| Formula | Symmetry | System | Theory | Result | experimental value |
|---|---|---|---|---|---|
| tetragonal Sr2TaO4 | I4/mmm, #139 | neutral O-site vacancy (VO) (next to 2 Ta), 35-atom cell | DFT-PBEsol | density of states within about 0.4 eV of the Fermi energy 0.261 states/eV per atom | - |
| tetragonal Sr2Pt4AlSi3 | P-4m2, #115 | - | DFT-HSE06 | density of states within about 0.4 eV of the Fermi energy 0.437 states/eV per atom | - |
| monoclinic Ca4FeMnNiC5 | Cm, #8 | - | DFT-HSE06 | density of states within about 0.4 eV of the Fermi energy 0.228 states/eV per atom; DOS spin polarization near EF -52.22 %; highest spin magnetic moment among all atomic sites 3.484 μ_B | - |
| tetragonal Nd2Ru2O7 | I4_1/amd, #141 | - | DFT-PBEsol | density of states within about 0.4 eV of the Fermi energy 1.605 states/eV per atom; DOS spin polarization near EF 58.80 %; highest spin magnetic moment among all atomic sites 2.779 μ_B | Nd2Ru2O7 (cubic pyrochlore, Fd-3m): ordered moment = 1.54 μB (for Nd, 0.4 K, powder neutron diffraction) |
| RhNiAuIn | F-43m | Ga substituting for Au, 1 in 8 | DFT-HSE06 | density of states within about 0.4 eV of the Fermi energy 0.279 states/eV per atom | - |
| tetragonal MgCoGe | P4/nmm, #129 | Rh replacing Co (RhCo), 1 in 8 | DFT-HSE06 | density of states within about 0.4 eV of the Fermi energy 0.302 states/eV per atom | - |
| CaB2NbO6 | R-3 | neutral B interstitial, 40-atom cell | DFT-HSE06 | density of states within about 0.4 eV of the Fermi energy 0.222 states/eV per atom | - |
| rhombohedral Sn4SbP2 | R-3m, #166 | - | TASK | density of states within about 0.4 eV of the Fermi energy 0.291 states/eV per atom | - |
| orthorhombic Y2Pt5Cu5 | Pmmm, #47 | - | r2SCAN+SOC | density of states within about 0.4 eV of the Fermi energy 0.395 states/eV per atom | - |
| triclinic Y3PtGa3 | P-1, #2 | neutral interstitial H atom (H(i)), 28-atom cell | DFT-HSE06 | density of states within about 0.4 eV of the Fermi energy 0.433 states/eV per atom | - |
| trigonal CV2 | P-3m1, #164 | Sn replacing vanadium (Sn(V)), 1 in 18 | DFT-PBEsol | density of states within about 0.4 eV of the Fermi energy 0.597 states/eV per atom | - |
| orthorhombic ScZnSn | Pnma, #62 | - | DFT-PBEsol | density of states within about 0.4 eV of the Fermi energy 0.525 states/eV per atom | - |